Formula  Space group  Theory  Remark  Result  observed
LiFeCrOsO6  R3  r2SCAN  -  maximum local magnetic moment 3.67 μB; μ_0M 0.11 T; E(lowest non-FM order) − E(FM) -10 meV per magnetic atom  -
Mn3CrO6  Ia-3  HSE06  -  maximum local magnetic moment 3.32 μB; μ_0M 0.00 T  -
K5Mo11O31  P2  r²SCAN+U  the magnetic order is undecided  maximum local magnetic moment 0.97 μB; μ_0M 0.13 T; absolute spin polarisation at the Fermi level 100 %; E(lowest non-FM order) − E(FM) -71 meV per magnetic atom  -
MnPt5As  P4/mmm  r2SCAN  -  maximum local magnetic moment 4.20 μB; μ_0M 0.50 T; absolute spin polarisation at the Fermi level 21 %; E(lowest non-FM order) − E(FM) 21 meV per magnetic atom  saturation moment per atom = 0.5059 μB (tetragonal MgPt5As-type, powder, 1.8 K, field-dependent magnetisation)
Li2MnO2  Immm  r²SCAN+rVV10  -  maximum local magnetic moment 4.01 μB; μ_0M 1.11 T  -
La2MnO4  I4/mmm  r²SCAN+rVV10  the magnetic order is undecided  maximum local magnetic moment 3.65 μB; μ_0M 0.55 T; absolute spin polarisation at the Fermi level 29 %; E(lowest non-FM order) − E(FM) 0.9 meV per magnetic atom  -
GdPt2Ga2  P4/nmm  r2SCAN  -  maximum local magnetic moment 7.11 μB; μ_0M 0.00 T; absolute spin polarisation at the Fermi level 0.0 %; E(lowest non-FM order) − E(FM) -7 meV per magnetic atom  -
VOF  Cm  r²SCAN+U  -  maximum local magnetic moment 1.53 μB; μ_0M 0.71 T; E(lowest non-FM order) − E(FM) 22 meV per magnetic atom  -
Eu(OH)Br  R3m  r²SCAN+rVV10  -  maximum local magnetic moment 6.72 μB; μ_0M 1.07 T; E(lowest non-FM order) − E(FM) 4 meV per magnetic atom  -
FeReSiO7  R3  r²SCAN+U  -  maximum local magnetic moment 3.84 μB; μ_0M 0.00 T; E(lowest non-FM order) − E(FM) -6 meV per magnetic atom  -
Cr3VS6  Imm2  r2SCAN  -  maximum local magnetic moment 2.80 μB; μ_0M 0.68 T; E(lowest non-FM order) − E(FM) 13 meV per magnetic atom  V0.25Cr0.75S1.5 (alloy, R-3): saturation moment per atom = 0.092 μB (5 K, SQUID)
ThTiSi  P4/nmm  r²SCAN+rVV10  the magnetic order is undecided  maximum local magnetic moment 0.49 μB; μ_0M 0.08 T; absolute spin polarisation at the Fermi level 13 %; E(lowest non-FM order) − E(FM) 2.2 meV per magnetic atom  -
Cs12Ag6F19  P1  r2SCAN  the magnetic order is undecided  maximum local magnetic moment 0.39 μB; μ_0M 0.01 T; E(lowest non-FM order) − E(FM) 0.0 meV per magnetic atom  -
GdAu2  Imma  r2SCAN  -  maximum local magnetic moment 7.16 μB; μ_0M 1.33 T; absolute spin polarisation at the Fermi level 5 %; E(lowest non-FM order) − E(FM) 8 meV per magnetic atom  -
Na2RuO4  P-62m  r2SCAN  -  maximum local magnetic moment 0.81 μB; μ_0M 0.00 T; E(lowest non-FM order) − E(FM) -105 meV per magnetic atom  -
NaCdMoF6  P321  r²SCAN+U  the magnetic order is undecided  maximum local magnetic moment 1.76 μB; μ_0M 0.09 T; E(lowest non-FM order) − E(FM) 0.0 meV per magnetic atom  -
CdMnO3  R-3  PBE  -  maximum local magnetic moment 2.39 μB; μ_0M 0.00 T; E(lowest non-FM order) − E(FM) -22 meV per magnetic atom  -
PdF2  Pbcn  r2SCAN  -  maximum local magnetic moment 1.33 μB; μ_0M 0.00 T; E(lowest non-FM order) − E(FM) -110 meV per magnetic atom  -
Sm3CBi  Cmcm  r2SCAN  4f moments left out  maximum local magnetic moment 0.11 μB; μ_0M 0.11 T; absolute spin polarisation at the Fermi level 23 %  -
CaCo3O4  Pmn21  r²SCAN+U  the magnetic order is undecided  maximum local magnetic moment 2.47 μB; μ_0M 0.33 T; E(lowest non-FM order) − E(FM) -37 meV per magnetic atom  -
EuMgPd  Pnma  r2SCAN  -  maximum local magnetic moment 6.82 μB; μ_0M 1.18 T; absolute spin polarisation at the Fermi level 42 %; E(lowest non-FM order) − E(FM) 2 meV per magnetic atom  -
Rb2LiVBr6  C2/m  r²SCAN+rVV10  the magnetic order is undecided  maximum local magnetic moment 1.81 μB; μ_0M 0.00 T  -
BaMn4SiP2  P4/mmm  r2SCAN  -  maximum local magnetic moment 3.73 μB; μ_0M 0.00 T; E(lowest non-FM order) − E(FM) -282 meV per magnetic atom  -
Lu5Se4  R-3m  r2SCAN  -  maximum local magnetic moment 0.06 μB; μ_0M 0.02 T; absolute spin polarisation at the Fermi level 1 %  -